Calculated properties

Compound	Symmetry	System	Method	Remark	Result	expt.
cubic lithium titanium ruthenium antimonide LiTiRuSb	F-43m, #216	-	GGA-PBEsol	-	bulk modulus B_0 152 GPa	-
Si2N2O	Cmc21	+0.8% biaxial strain in the (100) plane	PET-MAD-S 1.6 (machine-learned potential)	-	cell volume per atom 12.1 Å³/atom	unstrained Si2N2O (Cmc21): volume 11.70 Å³/atom (diffraction)
rhombohedral Ag₃BrSe₃Te	R3m, #160	-	r²SCAN	-	lattice constant a 8.164 Å; length of lattice vector c 11.90 Å; ρ 5.569 g/cm^3; average nearest-neighbor distance 2.604 Å; mean interatomic distance between silver and its 4 nearest neighbouring atoms 2.683 Å	-
ZrMn2	I4/mmm	-	MS-B86bl	-	D(E) averaged from about 0.2 eV below to about 0.2 eV above E_F 1.131 states/eV per atom; Fermi-surface average of v_F 2.874 10⁵ m/s	-
tetragonal Fe₂MgPSi	I4mm, #107	keeping the CdFe₂SiP lattice	vdW-DF2	-	D(E) averaged from about 0.2 eV below to about 0.2 eV above E_F 0.808 states/eV per atom	-
tetragonal aluminum hafnium tantalum oxide AlHfTaO₆	P4₂nm, #102	-	GGA-PBEsol	-	lowest ω_opt(Γ) (< 0 if imaginary) 51.76 cm⁻¹; mean electronic dielectric constant ε_∞ 4.778; direction-averaged n(0) 2.186; extraordinary minus ordinary refractive index 0.127	-
trigonal S₅SeSn₃	P3m1, #156	+0.75% isotropic strain within the (0001) plane	LDA (VWN)	-	calculated band-gap energy 0.77 eV	-
Nb2Ni2GeSi	P4mm	-	MACE-MPA-0 (machine-learned potential)	-	lowest ω_opt(Γ) (< 0 if imaginary) 111.0 cm⁻¹	-
orthorhombic barium carbonate	Imm2, #44	-	HSE06+BSE	-	E_b (lowest direct exciton) 2.212 eV; n(589 nm) with excitonic effects 1.743	BaCO3 (aragonite type, Pnma): refractive index 1.62 (average over the principal directions)
orthorhombic ordered AlAs₀.₈Sb₀.₂	Imm2, #44	-	GGA-PBEsol	doubtful	ε_s 12.1	-
LiZnN	F-43m	-	PBEsol+D3	-	cell volume per atom 9.4 Å³/atom	volume 9.67 Å³/atom (diffraction)
TiIrGe	P-6m2	-	r2SCAN+rVV10	-	cell volume per atom 14.8 Å³/atom	-
orthorhombic V₂Ru₅Ir intermetallic	Amm2, #38	-	GGA-PBEsol	-	D(E) averaged from about 0.2 eV below to about 0.2 eV above E_F 1.339 states/eV per atom	-
trigonal lanthanum scandium platinum germanide LaScPt₂Ge₂	P-3m1, #164	-	GGA-PBEsol	-	bulk modulus B_0 124 GPa	-
BeAg2SnTe4	I-42m	-	GGA-PBEsol	-	heat of formation -0.11 eV/atom	-
orthorhombic calcium platinum oxide Ca₂PtO₄	Imma, #74	-	DFT-LDA	doubtful: it includes the strain energy of another functional's geometry	heat of formation -2.27 eV/atom	-